| Compound | Space group | Functional | Average volume per atom [Å3/atom] | measured |
|---|---|---|---|---|
| chalcopyrite ZnSnAs2 | I-42d | DFT (PBEsol) | 25 | volume = 25.04 Å³/atom (diffraction) |
| B2 ZrCo | Pm-3m | r2SCANh | 17 | volume = 16.29 Å³/atom (diffraction) |
| YbAl₂ (ytterbium dialuminide) | Fd3̄m, No. 227 | HSE06 hybrid DFT | 21 | - |
| KBiSe₂ | R3̄m, No. 166 | PBE0 | 30 | volume = 30.22 Å³/atom (298 K, diffraction) |
| δ-yttrium sulfide | P2₁/m, No. 11 | SCAN | 24 | volume = 23.57 Å³/atom (293 K, diffraction) |
| orthorhombic dinickel silicide | - | B3LYP | 11 | volume = 10.92 Å³/atom (diffraction) |
| K₂PdSe₁₀ | Pbam, No. 55 | r2SCAN-L | 30 | - |
| Ba₂GdInSe₅ | Cmc2₁, No. 36 | rev-vdW-DF2 | 30 | volume = 29.57 Å³/atom (153 K, diffraction) |
| tetragonal dimanganese boride | I4/mcm, No. 140 | vdW-DF-cx | 9 | volume = 9.29 Å³/atom (diffraction) |
| skutterudite CeRu₄Sb₁₂ | - | PBE0 | 23 | - |
| C15 ScIr2 | Fd-3m | PET-MAD (a learned potential that was trained on r2SCAN), at its own relaxed structure and not DFT's | 17 | volume = 16.53 Å³/atom (diffraction) |
| α-Fe2O3 | R-3c | RPBE | 10 | volume = 10.09 Å³/atom (diffraction) |